Calculated properties

At the r2SCAN+D4 level, LuCl3 (space group P63/mmc) shows an atomic volume of 32.0 Å³ per atom. According to r2SCAN, α-Na2UO4 has an enthalpy of formation of -2.82 eV atom⁻¹. In experiments on it, the formation enthalpy is -1890 kJ/mol (298.15 K, solution calorimetry).